DFT results

We ran PBEsol on Li5Zr2 (R-3m) and found that its stiffness matrix element C33 is 51.15 GPa, its stiffness matrix element C44 is 12.19 GPa, its Poisson's ratio from the Hill-averaged bulk and shear moduli is 0.284, its longitudinal acoustic velocity (polycrystalline average) is 4.056 km s⁻¹, its transverse elastic wave velocity in the polycrystal is 2.226 km s⁻¹ and its θD^el is 276.0 K.
When GaBP2 (P-4m2) is calculated with PBEsol, the stiffness matrix element C33 is 228.1 GPa, the stiffness matrix element C44 is 100.8 GPa, the Poisson's ratio from the Hill-averaged bulk and shear moduli is 0.210, the empirically predicted hardness HV is 12.68 GPa, the longitudinal acoustic velocity (polycrystalline average) is 7.736 km s⁻¹ and the transverse elastic wave velocity in the polycrystal is 4.686 km s⁻¹.
When VTaNb2C4 (I-4m2) is calculated with PBEsol, the stiffness matrix element C33 is 704.5 GPa, the stiffness matrix element C44 is 176.7 GPa, the Poisson's ratio from the Hill-averaged bulk and shear moduli is 0.228, the longitudinal acoustic velocity (polycrystalline average) is 8.152 km s⁻¹, the transverse elastic wave velocity in the polycrystal is 4.841 km s⁻¹ and the θD^el is 728.5 K.
We ran PBE+D3(BJ) on β-H2CdO2 ((0001) plane strained biaxially by -2.4%) and found that its stiffness matrix element C33 is 61.69 GPa, its stiffness matrix element C44 is 17.41 GPa, its elastic strain energy is 5.441 meV atom⁻¹, its average in-plane normal stress (+ tensile, − compressive) is -3.584 GPa and its Poisson's ratio from the Hill-averaged bulk and shear moduli is 0.312.
When β-cristobalite SiO2 (I-42d) (under 4 GPa pressure) is calculated with PBEsol, the stiffness matrix element C33 is 99.73 GPa, the stiffness matrix element C44 is 26.75 GPa, the Poisson's ratio from the Hill-averaged bulk and shear moduli is 0.184, the longitudinal acoustic velocity (polycrystalline average) is 5.382 km s⁻¹, the transverse elastic wave velocity in the polycrystal is 3.351 km s⁻¹ and the θD^el is 467.6 K. As measured, SiO2 (amorphous) at ambient pressure has a longitudinal speed of sound of 5.9 km/s. As measured, SiO2 (amorphous, fused quartz) at ambient pressure has a transverse speed of sound of 3764 m/s. As measured, SiO2 (amorphous, vitreous) at ambient pressure has a Poisson's ratio of 0.17 (298 K). As measured, SiO2 (quartz) at ambient pressure has a Debye temperature of 567 K (298 K, from elastic constants, from room-temperature elastic data).
We ran r2SCAN on TaNb2C3 (P-3m1) and found that its stiffness matrix element C33 is 560.9 GPa, its stiffness matrix element C44 is 248.1 GPa, its direction-averaged ωp is 7.126 eV, its basal-plane Drude plasma energy ħω_p is 7.171 eV, its Drude plasma energy ħω_p along the c axis is 7.036 eV and its ⟨ρλ⟩ (orientational average) is 8.154 10⁻¹⁶ Ω m².
We ran PBE on KAsS2 (R-3m) and found that its stiffness matrix element C33 is 84.31 GPa, its stiffness matrix element C44 is 28.62 GPa, its Poisson's ratio from the Hill-averaged bulk and shear moduli is 0.231, its longitudinal acoustic velocity (polycrystalline average) is 5.180 km s⁻¹, its transverse elastic wave velocity in the polycrystal is 3.065 km s⁻¹ and its θD^el is 352.3 K.
When TaMo3 (P4/mmm) is calculated with PBEsol, the stiffness matrix element C33 is 459.3 GPa, the stiffness matrix element C44 is 99.91 GPa, the Poisson's ratio from the Hill-averaged bulk and shear moduli is 0.308, the longitudinal acoustic velocity (polycrystalline average) is 5.845 km s⁻¹, the transverse elastic wave velocity in the polycrystal is 3.080 km s⁻¹ and the θD^el is 408.1 K.
We ran PBEsol on SrFI (P4/nmm) and found that its stiffness matrix element C33 is 13.92 GPa, its stiffness matrix element C44 is 13.62 GPa, its Poisson's ratio from the Hill-averaged bulk and shear moduli is 0.207, its longitudinal acoustic velocity (polycrystalline average) is 2.796 km s⁻¹, its transverse elastic wave velocity in the polycrystal is 1.700 km s⁻¹ and its θD^el is 188.4 K.
When B2PSb (R3m) (+3% biaxial strain in the (0001) plane) is calculated with PBEsol, the stiffness matrix element C33 is 290.4 GPa, the stiffness matrix element C44 is 96.37 GPa, the elastic strain energy is 24.66 meV atom⁻¹, the average in-plane normal stress (+ tensile, − compressive) is 8.508 GPa, the Poisson's ratio from the Hill-averaged bulk and shear moduli is 0.135 and the longitudinal acoustic velocity (polycrystalline average) is 7.097 km s⁻¹.
We ran PBEsol on cadmium dolomite (CdMgC2O6) and found that its stiffness matrix element C33 is 121.3 GPa, its stiffness matrix element C44 is 42.21 GPa, its Poisson's ratio from the Hill-averaged bulk and shear moduli is 0.304, its longitudinal acoustic velocity (polycrystalline average) is 6.502 km s⁻¹, its transverse elastic wave velocity in the polycrystal is 3.453 km s⁻¹ and its θD^el is 528.0 K.
We ran PBEsol on LaRh2Si2 (I4/mmm) and found that its stiffness matrix element C33 is 189.4 GPa, its stiffness matrix element C44 is 101.9 GPa, its Poisson's ratio from the Hill-averaged bulk and shear moduli is 0.250, its longitudinal acoustic velocity (polycrystalline average) is 5.766 km s⁻¹, its transverse elastic wave velocity in the polycrystal is 3.328 km s⁻¹ and its θD^el is 426.7 K. Measurements on it find a Debye temperature of 330 K.
When MgZnSe2 (R-3m) (uniaxial [0001] strain of -2.4%) is calculated with PBEsol, the stiffness matrix element C33 is 135.6 GPa, the stiffness matrix element C44 is 36.56 GPa, the elastic strain energy is 4.050 meV atom⁻¹, the uniaxial stress σ (positive in tension) is -2.695 GPa, the Poisson's ratio from the Hill-averaged bulk and shear moduli is 0.304 and the longitudinal acoustic velocity (polycrystalline average) is 4.779 km s⁻¹.
We ran PBEsol on AgNiAl3 (P3m1) and found that its stiffness matrix element C33 is 243.8 GPa, its stiffness matrix element C44 is 71.48 GPa, its direction-averaged ωp is 5.491 eV, its basal-plane Drude plasma energy ħω_p is 5.782 eV, its Drude plasma energy ħω_p along the c axis is 4.856 eV and its ⟨ρλ⟩ (orientational average) is 15.48 10⁻¹⁶ Ω m².
When Nb4CN2 (I4/mmm) is calculated with PBEsol, the stiffness matrix element C33 is 556.1 GPa, the stiffness matrix element C44 is 128.1 GPa, the Poisson's ratio from the Hill-averaged bulk and shear moduli is 0.265, the longitudinal acoustic velocity (polycrystalline average) is 7.799 km s⁻¹, the transverse elastic wave velocity in the polycrystal is 4.409 km s⁻¹ and the θD^el is 639.2 K.
When CaZn5 (P6/mmm) is calculated with PBEsol, the stiffness matrix element C33 is 176.5 GPa, the stiffness matrix element C44 is 50.45 GPa, the Poisson's ratio from the Hill-averaged bulk and shear moduli is 0.236, the longitudinal acoustic velocity (polycrystalline average) is 4.730 km s⁻¹, the transverse elastic wave velocity in the polycrystal is 2.782 km s⁻¹ and the θD^el is 358.6 K.
We ran PBE+D3(BJ) on 2H-SnS2 and found that its stiffness matrix element C33 is 29.77 GPa, its stiffness matrix element C44 is 11.26 GPa and its Poisson's ratio from the Hill-averaged bulk and shear moduli is 0.234. As measured, it has a C33 of 39 GPa (2H (also labelled 1T), trigonal berndtite, single crystal, 295 K, rho*v_L^2 from time-domain Brillouin scattering velocity).
We ran PBEsol on CaNi2P2 (I4/mmm) and found that its stiffness matrix element C33 is 237.6 GPa, its stiffness matrix element C44 is 95.52 GPa, its Poisson's ratio from the Hill-averaged bulk and shear moduli is 0.243, its longitudinal acoustic velocity (polycrystalline average) is 6.752 km s⁻¹, its transverse elastic wave velocity in the polycrystal is 3.935 km s⁻¹ and its θD^el is 541.3 K.
When Ba2NH (R-3m) is calculated with PBEsol, the stiffness matrix element C33 is 55.54 GPa, the stiffness matrix element C44 is 19.75 GPa, the Poisson's ratio from the Hill-averaged bulk and shear moduli is 0.257, the longitudinal acoustic velocity (polycrystalline average) is 3.551 km s⁻¹, the transverse elastic wave velocity in the polycrystal is 2.031 km s⁻¹ and the θD^el is 235.5 K.
When Ga2AlSbAs2 (I-4m2) is calculated with PBEsol, the stiffness matrix element C33 is 95.00 GPa, the stiffness matrix element C44 is 46.15 GPa, the Poisson's ratio from the Hill-averaged bulk and shear moduli is 0.256, the empirically predicted hardness HV is 5.564 GPa, the longitudinal acoustic velocity (polycrystalline average) is 4.782 km s⁻¹ and the transverse elastic wave velocity in the polycrystal is 2.738 km s⁻¹.
We ran PBEsol on SrZn2As2 (P-3m1) and found that its stiffness matrix element C33 is 108.0 GPa, its stiffness matrix element C44 is 22.61 GPa, its Poisson's ratio from the Hill-averaged bulk and shear moduli is 0.271, its longitudinal acoustic velocity (polycrystalline average) is 4.338 km s⁻¹, its transverse elastic wave velocity in the polycrystal is 2.433 km s⁻¹ and its θD^el is 288.2 K.
We ran PBEsol on Hf3Be (P6_3/mmc) and found that its stiffness matrix element C33 is 149.2 GPa, its stiffness matrix element C44 is 54.41 GPa, its Γ-point frequency of the computational cell's topmost phonon branch is 349.5 1/cm, its mixing enthalpy (reference states: Be and Hf, both in space group P63/mmc) is 109.3 meV atom⁻¹, its Poisson's ratio from the Hill-averaged bulk and shear moduli is 0.326 and its longitudinal acoustic velocity (polycrystalline average) is 3.675 km s⁻¹.
We ran PBEsol on TiSiO4 (I-4m2) and found that its stiffness matrix element C33 is 310.1 GPa, its stiffness matrix element C44 is 85.95 GPa, its Poisson's ratio from the Hill-averaged bulk and shear moduli is 0.312, its longitudinal acoustic velocity (polycrystalline average) is 9.446 km s⁻¹, its transverse elastic wave velocity in the polycrystal is 4.941 km s⁻¹ and its θD^el is 762.3 K.
We ran r2SCAN on Ag2CuIn (I-4m2) and found that its stiffness matrix element C33 is 113.0 GPa, its stiffness matrix element C44 is 46.36 GPa, its direction-averaged ωp is 8.838 eV, its basal-plane Drude plasma energy ħω_p is 8.819 eV, its Drude plasma energy ħω_p along the c axis is 8.876 eV and its ⟨ρλ⟩ (orientational average) is 8.639 10⁻¹⁶ Ω m².
We ran PBEsol on WC-type HfS and found that its stiffness matrix element C33 is 313.1 GPa, its stiffness matrix element C44 is 158.7 GPa, its Poisson's ratio from the Hill-averaged bulk and shear moduli is 0.245, its longitudinal acoustic velocity (polycrystalline average) is 5.389 km s⁻¹, its transverse elastic wave velocity in the polycrystal is 3.130 km s⁻¹ and its θD^el is 405.5 K.
We ran r2SCAN on HfTa3C4 (P4/mmm) and found that its stiffness matrix element C33 is 651.5 GPa, its stiffness matrix element C44 is 192.9 GPa, its Poisson's ratio from the Hill-averaged bulk and shear moduli is 0.215, its longitudinal acoustic velocity (polycrystalline average) is 6.575 km s⁻¹, its transverse elastic wave velocity in the polycrystal is 3.962 km s⁻¹ and its θD^el is 579.4 K.
We ran PBEsol on WVGe2Si2 (P4/mmm) and found that its stiffness matrix element C33 is 407.1 GPa, its stiffness matrix element C44 is 185.3 GPa, its direction-averaged ωp is 3.287 eV, its basal-plane Drude plasma energy ħω_p is 3.780 eV, its Drude plasma energy ħω_p along the c axis is 1.958 eV and its ⟨ρλ⟩ (orientational average) is 21.33 10⁻¹⁶ Ω m².
When Hf2ZrNbN4 (I-4m2) is calculated with r2SCAN, the stiffness matrix element C33 is 611.0 GPa, the stiffness matrix element C44 is 114.2 GPa, the Poisson's ratio from the Hill-averaged bulk and shear moduli is 0.266, the longitudinal acoustic velocity (polycrystalline average) is 6.766 km s⁻¹, the transverse elastic wave velocity in the polycrystal is 3.822 km s⁻¹ and the θD^el is 560.6 K.
We ran PBEsol on ZrSiO (P4/nmm) and found that its stiffness matrix element C33 is 431.5 GPa, its stiffness matrix element C44 is 103.0 GPa, its Poisson's ratio from the Hill-averaged bulk and shear moduli is 0.233, its longitudinal acoustic velocity (polycrystalline average) is 7.772 km s⁻¹, its transverse elastic wave velocity in the polycrystal is 4.584 km s⁻¹ and its θD^el is 642.9 K.
We ran PBEsol on 2H-CuScO2 (P63/mmc) and found that its stiffness matrix element C33 is 390.3 GPa, its stiffness matrix element C44 is 18.80 GPa, its Poisson's ratio from the Hill-averaged bulk and shear moduli is 0.359, its longitudinal acoustic velocity (polycrystalline average) is 6.743 km s⁻¹, its transverse elastic wave velocity in the polycrystal is 3.161 km s⁻¹ and its θD^el is 455.2 K.
We ran PBEsol on InAlN2 (R3m) (+0.5% biaxial strain in the (0001) plane) and found that its stiffness matrix element C33 is 336.4 GPa, its stiffness matrix element C44 is 62.05 GPa, its elastic strain energy is 0.558 meV atom⁻¹, its average in-plane normal stress (+ tensile, − compressive) is 1.647 GPa, its Poisson's ratio from the Hill-averaged bulk and shear moduli is 0.296 and its longitudinal acoustic velocity (polycrystalline average) is 6.873 km s⁻¹.
We ran PBEsol on wurtzite BeO (P6_3mc) and found that its stiffness matrix element C33 is 475.9 GPa, its stiffness matrix element C44 is 137.0 GPa, its Poisson's ratio from the Hill-averaged bulk and shear moduli is 0.215, its longitudinal acoustic velocity (polycrystalline average) is 11.86 km s⁻¹, its transverse elastic wave velocity in the polycrystal is 7.146 km s⁻¹ and its θD^el is 1237 K. As measured, it has a C33 of 494 GPa (bromellite, 298 K), a C44 of 147.7 GPa (bromellite, single crystal), a Poisson's ratio of 0.26 (ceramic), a longitudinal speed of sound of 12.4 km/s, a transverse speed of sound of 7.41 km/s (298 K) and a Debye temperature of 1173 K.